First-principles data

WMoS4 (space group Pm)
functional: PBE+D3(BJ)
cell volume per atom: 18 Å³/atom

fluorite-type SrCl2 (space group Fm-3m, no. 225), strained +1.5% in shear between [110] and [001]
functional: PBE
strain-induced change in total energy: 0.183 meV per atom
shear stress τ: 0.129 GPa

Sr3CdIrO6 (space group R-3c, no. 167), +1.6% equibiaxial strain in (0001), other strain components zero
functional: LDA
remark: doubtful
near-Fermi-level density of states (DOS, window half-width ≈ 0.4 eV): 0.364 states/eV per atom
spin polarization near E_F: -31.25 %
strain-induced change in total energy: 5.773 meV per atom

Ta4MnS8 (space group P63/mmc, no. 194), strained +3% in shear between [1-100] and [11-20]
functional: PBEsol
remark: not the ground state
⟨d_NN⟩: 2.413 Å
d_min(S–first shell): 2.375 Å
longest S bond length in the first coordination shell: 2.486 Å

C (space group R-3m, no. 166), uniaxially strained by +0.5% along [1-100]
functional: rev-vdW-DF2
cell volume per atom: 9 Å³/atom
lab value: unstrained C (Fd-3m): volume = 5.67 Å³/atom (303 K, diffraction)

Li6PAs (space group P-6m2, no. 187), +4.5% equibiaxial strain in (10-10), other strain components zero
functional: PBE
hole effective mass m_h* harmonically averaged over directions: 0.444 m_0
strain-induced change in total energy: 17.10 meV per atom
⟨σ_∥⟩ (tension positive): 3.553 GPa

Ta2S5 (space group Pbam, no. 55)
functional: MACE-MPA-0 (machine-learned potential)
cell volume per atom: 25 Å³/atom

GeSiCSn (space group Pmm2), at 10 GPa
functional: PBEsol
longest C bond length in the first coordination shell: 1.846 Å
volume change: -8.929 %

Sc3In2N5 (space group I4/mmm, no. 139)
functional: vdW-DF2
cell volume per atom: 13 Å³/atom

Mg4HfSnO8 (space group P2/m, no. 10)
functional: MACE-MPA-0 (machine-learned potential)
lowest zone-center optical phonon frequency (negative if imaginary): 81.41 cm-1

RuCo2Si6 (space group P-3m1, no. 164)
functional: SevenNet-0 (machine-learned potential)
stiffness matrix element C11: 171.6 GPa
stiffness matrix element C12: 152.1 GPa
stiffness matrix element C13: 167.4 GPa
stiffness matrix element C33: 231.9 GPa
stiffness matrix element C44: 29.11 GPa

Zr2Si4CGe5 (space group P3m1, no. 156)
functional: r2SCAN
theoretical bandgap energy: 0.0 eV

LiHF2 (space group R-3m, no. 166)
functional: r2SCAN
theoretical lowest direct bandgap: 9.333 eV

PtSnSe (space group P213, no. 198)
functional: RPBE
remark: doubtful: it includes the strain energy of another functional's geometry
ΔE_f: -0.5 eV atom⁻¹

Y3AlO6 (space group R3, no. 146)
functional: r2SCAN
cell volume per atom: 13 Å³/atom

Mg3ZnSi2O8 (space group R-3m, no. 166), +2.4% equibiaxial strain in (0001), other strain components zero
functional: PBE
⟨d_NN⟩: 1.817 Å
d_min(Si–first shell): 1.691 Å
longest Si bond length in the first coordination shell: 1.698 Å